First-principles data

Within PBE+U, B3 zinc monoxide is found to have an atomic volume of 12 Å³ per atom. In the lab, ZnO (P63mc) shows a volume of 11.80 Å³/atom (diffraction). Within rev-vdW-DF2, CrSBr in Pmmn (at 6 GPa) is found to have a maximum atom-resolved spin moment of 2.842 μB. When CrSBr (orthorhombic FeOCl-type, Pmmn) at ambient pressure is measured, the ordered moment is 3.09 μB (for Cr, 1.8 K, neutron powder diffraction).